Calculated properties

Be18Zr19Te18 (#25) was studied in r2SCAN+rVV10, where its volume per atom equals 21.2 Å³ per atom. K3Bi2(AsO4)3 (#15) was studied in r²SCAN, where its volume per atom equals 15.4 Å³ per atom. Measurements on it find a volume of 15.38 Å³/atom (293 K, diffraction). Rb3Cu3W2S7 (P21) was studied in r²SCAN, where its volume per atom equals 27.9 Å³ per atom. Sr9In2As6Te3 (#59) was studied in r2SCAN+rVV10, where its volume per atom equals 32.2 Å³ per atom.